| compound | space group | theory | atomic volume [Å3/atom] | measured |
|---|---|---|---|---|
| TiPd6Zn5 | #10 | r2SCAN | 14.2 | - |
| KHf2N3 | #63 | r2SCAN | 15.6 | - |
| Zr2Nb2Ru | I4/mmm | r2SCAN | 18.6 | - |
| Ti4GeC2Se | P-6m2 | r2SCAN | 13.4 | - |
| Cu2VO4(OH) | #19 | r2SCAN | 10.7 | volume 10.77 Å³/atom (293 K, diffraction) |
| Cs2SnBr5F | #107 | r2SCAN+rVV10 | 33.7 | - |
| pinchite (Hg5O4Cl2) | - | r2SCAN | 19.2 | volume 18.49 Å³/atom (diffraction) |
| ScRu2Al | #44 | r2SCAN | 15.0 | - |
| Ba3La2(CO3)5F2 | #12 | r2SCAN | 13.4 | volume 13.46 Å³/atom (diffraction) |
| Ca2MgAg | #38 | r2SCAN | 29.8 | - |
| YRh4Al8 | #139 | r2SCAN | 15.5 | - |
| MnIrGa | #62 | r2SCAN | 14.1 | - |
| ZrAg9 | C2/m | r2SCAN | 17.7 | - |
| Sr3Pa2MgP6 | #12 | r2SCAN+rVV10 | 25.2 | - |
| Y8GaGe3Se4 | #166 | r2SCAN+rVV10 | 24.7 | - |
| Sc2Ni4Zn3 | Cmce | r2SCAN | 14.0 | - |
| Nd4V5Si4O22 | #2 | r2SCAN+U | 11.6 | Nd4V5Si4O22 (C2/m): volume 11.53 Å³/atom (293 K, diffraction) |
| Rb4Cd3SnCl12 | #229 | r2SCAN+rVV10 | 29.0 | - |
| RbK5Cl6 | #12 | r2SCAN+rVV10 | 31.1 | - |
| Sc4Ta2Ga3C3 | C2/c | r2SCAN | 15.8 | - |
| CaAg2RhF8 | P2/m | r2SCAN | 14.0 | - |
| TlCoCl3 | #61 | r2SCAN+U | 25.0 | - |
| Ba2ScNpO6 | #225 | r2SCAN | 15.3 | - |
| La2Ir4PdAs3 | #115 | r2SCAN | 18.7 | - |